LuMg2TaN4 (P2/c) by r²SCAN => volume 11.2 Å³/atom
ZrOS (Pnma) by PBE => volume 14.9 Å³/atom [lab value: ZrOS (P213): volume 15.40 Å³/atom (diffraction)]